{"formula": "Sc3In3Al2N8", "sg": "P2/m", "case": "-2% uniaxial strain along [010]", "xc": "DFT-PBEsol", "V/N [Å^3/atom]": 10.9}
{"formula": "zinc-blende GeC", "sg": "F-43m", "xc": "RPA@r2SCAN", "ΔE_mix vs. Fd-3m Ge and Fd-3m C [meV/atom]": 261.1}
{"formula": "GaAlNAs", "sg": "P3m1, trigonal", "case": "at a pressure of 3 GPa", "xc": "DFT-r2SCAN", "remark": "doubtful", "ρ0λ along c [10⁻¹⁶ Ω m²]": 102.4}
{"formula": "Mn2Fe2PdPt", "sg": "P2/m", "xc": "MACE-MPA-0 (machine-learned potential)", "remark": "not the ground state", "softest optical mode frequency at q = 0 (negative if unstable) [cm⁻¹]": 70.01}
{"formula": "Li2AlIrO4", "sg": "P2/m", "case": "-2% biaxial strain in the (100) plane", "xc": "vdW-DF-cx", "calculated smallest valence-to-conduction band gap at the same k-point [eV]": 1.725}
{"formula": "R-Nb2O5", "sg": "C2/m", "case": "+5.4% shear strain between [010] and [001]", "xc": "DFT-r2SCAN", "longest O–neighbour distance in the first coordination sphere [Å]": 2.197}
{"formula": "InN", "sg": "F-43m", "measured": "InN (P63mc): thermal conductivity = 120 W/(m K) (295 K)", "xc": "DFT-PBEsol", "isotropic average of the lattice thermal conductivity tensor at room temperature [W m-1 K-1]": 113.9, "average lattice thermal conductivity of the isotopically pure crystal at room temperature [W m-1 K-1]": 115.3}
{"formula": "NbSe", "sg": "P63/mmc, hexagonal", "xc": "DFT (LDA)", "calculated band gap [eV]": 0.00}
{"formula": "Al4N3Sb", "sg": "Cm", "xc": "SOGGA11", "V/N [Å^3/atom]": 14.8}
{"formula": "HfTaZn", "sg": "Ima2, orthorhombic", "xc": "DFT-r2SCAN", "dimensionless electron–phonon coupling λel-ph": 0.532, "electronic mean free path ℓ at room temperature [nm]": 3.091}
{"formula": "Ca2In2Se5", "sg": "P-3m1, trigonal", "xc": "optPBE-vdW", "ΔEf [eV atom⁻¹]": -1.22}
{"formula": "CuAsSe", "sg": "Pnma, orthorhombic", "xc": "r2SCAN+rVV10", "calculated band gap [eV]": 0.00}
{"formula": "In3Al2Sb3As2", "sg": "R3m", "case": "at 1.5 GPa", "xc": "DFT-r2SCAN", "remark": "without LO-TO splitting", "ω_max(Γ) [cm⁻¹]": 357}
{"formula": "Sn7Ge4Si", "sg": "P3m1, trigonal", "case": "(0001) in-plane biaxial strain of +0.8%", "xc": "DFT-PBEsol", "V/N [Å^3/atom]": 29.8}
{"formula": "Ga2Se2Te", "sg": "I41md, tetragonal", "case": "(110) in-plane biaxial strain of -3%", "measured": "unstrained Ga2Se2Te (I41md): volume = 28.26 Å³/atom (diffraction)", "xc": "PET-MAD-S 1.6 (machine-learned potential)", "V/N [Å^3/atom]": 27.9}
{"formula": "Sr3In2As4", "sg": "C2/m, monoclinic", "xc": "DFT-r2SCAN", "remark": "doubtful", "orientationally averaged effective hole mass (harmonic average) [mₑ]": 0.432}